{"compound": "RuPt6Ni", "space_group": "P4/mmm", "method": "HSE06 hybrid DFT", "remark": "doubtful", "mean atomic volume [Å^3/atom]": 14.8}
{"compound": "tetragonal LiNi₂Al", "space_group": "P4/mmm, #123", "method": "DFT-LDA", "mean atomic volume [Å^3/atom]": 10.8}
{"compound": "ZnIn2", "space_group": "Fm-3m", "method": "HSE06 hybrid DFT", "mean atomic volume [Å^3/atom]": 24.0}
{"compound": "tetragonal GaN", "space_group": "P4₂/mnm, #136", "method": "MACE-MPA-0 (machine-learned potential)", "mean atomic volume [Å^3/atom]": 12.1, "experimental value": "GaN (P63mc): volume 11.52 Å³/atom (diffraction)"}
{"compound": "hexagonal Zr₆CrAs₂", "space_group": "P6̄2m, #189", "method": "DFT (PBEsol)", "mean atomic volume [Å^3/atom]": 19.0}
{"compound": "tetragonal TaGeBi", "space_group": "P4/nmm, #129", "method": "r2SCAN meta-GGA", "mean atomic volume [Å^3/atom]": 20.4}
{"compound": "monoclinic Sc₄P₂Se₃", "space_group": "C2/m, #12", "method": "DFT (PBEsol)", "mean atomic volume [Å^3/atom]": 21.8}
{"compound": "monoclinic LaTlInAsSe₄", "space_group": "P2/m, #10", "method": "r2SCAN meta-GGA", "mean atomic volume [Å^3/atom]": 29.0}
{"compound": "hexagonal NbS", "space_group": "P6̄m2, #187", "system": "+2.25% (0001) biaxial strain", "method": "DFT-LDA", "mean atomic volume [Å^3/atom]": 15.3, "experimental value": "unstrained NbS (P-6m2): volume 15.55 Å³/atom (diffraction)"}
{"compound": "rhombohedral Na₂CrO₄", "space_group": "R3̄, #148", "system": "-0.5% (0001) biaxial strain", "method": "DFT (PBEsol)", "mean atomic volume [Å^3/atom]": 15.1, "experimental value": "unstrained Na2CrO4 (Cmcm): volume 13.84 Å³/atom (diffraction)"}
{"compound": "orthorhombic Mg₄CuSe₅", "space_group": "Immm, #71", "method": "MACE-MPA-0 (machine-learned potential)", "mean atomic volume [Å^3/atom]": 20.3}
{"compound": "monoclinic ordered In₀.₆Ga₀.₄P₀.₄Sb₀.₆", "space_group": "C2, #5", "method": "DFT (PBEsol)", "mean atomic volume [Å^3/atom]": 28.2}